VPO5 (P4/n): calculated and measured properties

Lattice constant a: calculated: DFT-PBEsol 6.044 Å | experiment: 6.02 Å (single crystal, single-crystal diffraction)
Lattice constant c: calculated: DFT-PBEsol 4.388 Å | experiment: 4.434 Å; 4.11 Å (α)